DFT results

According to rev-vdW-DF2, Cd4SSe3 [P2/m] (pressurized to 6 GPa) has an average volume per atom of 21 Å3/atom.
According to HSE06@PBE, a sheet of WSSe (remark: doubtful) has an ionisation energy of 6.0 eV.
According to LDA, Zr3O [R32] (-1% [11-20] uniaxial strain) has an average transverse strain of 0.337 %.
According to PBEsol, HfPtSi [Pnma] (+1.5% [001] uniaxial strain) has a cell parameter a of 6.511 Å, a b-axis length of 3.854 Å, a c lattice constant of 7.624 Å, a mass density of 13.95 g/cc, a ⟨d_NN⟩ of 2.562 Å and a shortest Si–neighbor distance in the first coordination shell of 2.482 Å. As measured, HfPtSi (Pnma) has a = 6.55, b = 3.881, c = 7.505 Å (quoted from experiment, on the paper's own axes).
At the PBE level, HfMn6Ge4Si2 [P6/mmm] shows a cell parameter a of 5.077 Å and a c lattice constant of 7.969 Å.
At the PBEsol level, a sheet of TaTe2 shows a lowest optical-branch frequency at the BZ center (negative for an imaginary mode) of 96.23 cm-1.
At the PBEsol level, SnGe5N8 [Pm] (biaxial ε_∥ = +2.4%, (001) plane) (remark: doubtful) shows a m_h* (harmonic average over directions) of 1.722 mₑ.
According to SevenNet-l3i5 (machine-learned potential), TiMo [Pm-3m] has a Debye temperature from elastic constants of 335.1 K.
At the PBEsol level, In3GaSe4 [Cmmm] shows an average DOS within approximately ±0.2 eV of the Fermi level of 0.388 states/eV per atom, a Voigt–Reuss–Hill shear modulus of 18.11 GPa, a VRH Young's modulus of 48.77 GPa, a Poisson's ratio ν_H in the Hill approximation of 0.347, a longitudinal wave speed c_L in a polycrystal of 3.464 km/s and a transverse sound velocity v_t of the polycrystalline aggregate of 1.678 km/s.
According to r²SCAN+D3(BJ), InGaAl2Sb4 [P1] (P1 site ordering, fraction of unlike pairs = 58%) has a calculated bandgap energy of 0.8 eV.
According to PBE, EuMg2Sb2 [P-3m1] (pressurized to 6 GPa) has a mass density of 5.613 g/cc, a ⟨d_NN⟩ of 2.862 Å and a Mg-site bond length averaged over the 7 nearest neighbours of 3.000 Å.
According to r²SCAN, Li2CdSnS4 [I-42m] has a m_h* (harmonic average over directions) of 0.631 mₑ.